| crystal | space group | system | measured | theory | remark | result |
|---|---|---|---|---|---|---|
| monoclinic (P21/c) ZrO2 with La on 3.12% of the cation sites and Ta on 3.12% of the cation sites | - | stress-free, one quasi-random Zr30LaTaO64 cell | - | HSE06 | not checked against measurements | computed band-gap energy (counting any defect levels) 5.16 eV |
| Ge-doped polar orthorhombic ZrO₂ (Pca2₁) with Ge on 6.25% of cation sites | - | on a (111) polar-phase template at -1% epitaxial strain, in its own energetically favored orientation, one Zr₃₀Ge₂O₆₄ quasirandom configuration | - | r²SCAN+rVV10 | not checked against measurements | computed band-gap energy (counting any defect levels) 4.32 eV |
| rhombohedral Al₄C₃ | - | - | band gap 2.3 eV (single crystal, optical absorption) | r²SCAN+rVV10//rev-vdW-DF2 | on a k-mesh that can miss the band edges | computed band-gap energy 1.68 eV |
| polar orthorhombic ZrO₂ (space group 29) with cation-site Ni at 3.12% and compensating O vacancies on 1.56% of the O sublattice | - | fully relaxed, one Zr₃₁NiO₆₃ SQS, uniform switching through the tetragonal P4_2/nmc structure | - | HSE06 on r²SCAN+rVV10 geometries | - | computed band-gap energy (at the transition state) 4.61 eV |
| Pca2_1 HfO₂:(Al,Si) with 12.5% Al and 6.25% Si on the cation sublattice and 3.12% charge-compensating V_O on the O sublattice | - | cell and ions relaxed to zero stress, single Hf₂₆Al₄Si₂O₆₂ SQS cell | - | LDA | not checked against measurements | computed band-gap energy (counting any defect levels) 3.84 eV |
| wurtzite Al0.75Sc0.25N with Hf on 18.8% of the cation sites and compensating vacancies on 6.25% of the cation sites | - | stress-free, one quasi-random Al24Sc12Hf9N48 cell | - | HSE06 on r²SCAN+rVV10 geometries | this method missed its lab check | computed band-gap energy (counting any defect levels) 3.08 eV |
| a (001) superlattice of anatase TiO2 and SnO2 | - | 1 and 1 cation planes in turn, stress-free, space group I-4m2 | - | HSE06 on r²SCAN+rVV10 geometries | not checked against measurements | computed band-gap energy 3.99 eV |
| Ce-doped polar orthorhombic HfO₂ (Pca2₁) with Ce on 12.5% of cation sites | - | σ = 0, Hf₂₈Ce₄O₆₄ SQS (one configuration), lowest path found for P reversal of 32 f.u., no constraint on the path | - | HSE06 on r²SCAN+rVV10 geometries | - | computed band-gap energy (at the transition state) 3.95 eV |
| Ca4Zr3O10 | P21/c | - | - | DD-PBE0 on r²SCAN+rVV10 geometries | the Ruddlesden-Popper cell can't hold tilts that may lower it | computed band-gap energy 6.28 eV |
| vacancy-compensated antipolar Pbca-HfO₂ (12.5 cation% Y, 6.25 cation% Ce, 3.12% of O sites vacant) | - | cell and ions relaxed to zero stress, single Hf₂₆Y₄Ce₂O₆₂ SQS cell | - | HSE06 on r²SCAN+rVV10 geometries | not checked against measurements | computed band-gap energy (counting any defect levels) 3.57 eV |
| Te-doped polar orthorhombic Hf₀.₅Zr₀.₅O₂ (Pca2₁) with Te on 3.12% of cation sites | - | cell and ions relaxed to zero stress, single Zr₁₆Hf₁₅TeO₆₄ SQS cell | - | r²SCAN | not checked against measurements | computed band-gap energy (counting any defect levels) 3.69 eV |
| vacancy-compensated antipolar Pbca-ZrO₂ (6.25 cation% Y, 6.25 cation% Sc, 3.12% of O sites vacant) | - | cell and ions relaxed to zero stress, single Zr₂₈Y₂Sc₂O₆₂ SQS cell | - | PBEsol | not checked against measurements | computed band-gap energy (counting any defect levels) 3.57 eV |
| (Zn, Ti) co-doped layered hexagonal AlN with 12.5% Zn and 12.5% Ti on the cation sites, layers held flat | - | cell and ions relaxed to zero stress, single Al₃₆Zn₆Ti₆N₄₈ SQS cell | - | r²SCAN | the same calculation in HSE06 missed its lab check | computed band-gap energy (counting any defect levels) 0.72 eV |
| wurtzite ZnO doped with 41.7% Mg on the cation sites | - | cell and ions relaxed to zero stress, single Zn₂₈Mg₂₀O₄₈ SQS cell | - | HSE06 | this method missed its lab check | computed band-gap energy (counting any defect levels) 3.47 eV |
| Y-doped m-Hf₀.₅Zr₀.₅O₂ (P21/c), 6.25 cat% Y, with 1.56% compensating O vacancies | - | on a (001) polar-phase template at -1% epitaxial strain, in its own energetically favored orientation, one Hf₁₅Zr₁₅Y₂O₆₃ quasirandom configuration | - | HSE06 on r²SCAN+rVV10 geometries | not checked against measurements | computed band-gap energy (counting any defect levels) 5.30 eV |
| rutile cell of 8 TiO₂ formula units with 1 Ti replaced with Mg and 1 O atom removed | - | coherent epitaxial (101) film on IrO₂, most stable of the arrangements tested, P1 structure | - | DD-PBE0 on r²SCAN+rVV10 geometries | not checked against measurements; for one orientation of the dopants | computed band-gap energy 3.64 eV |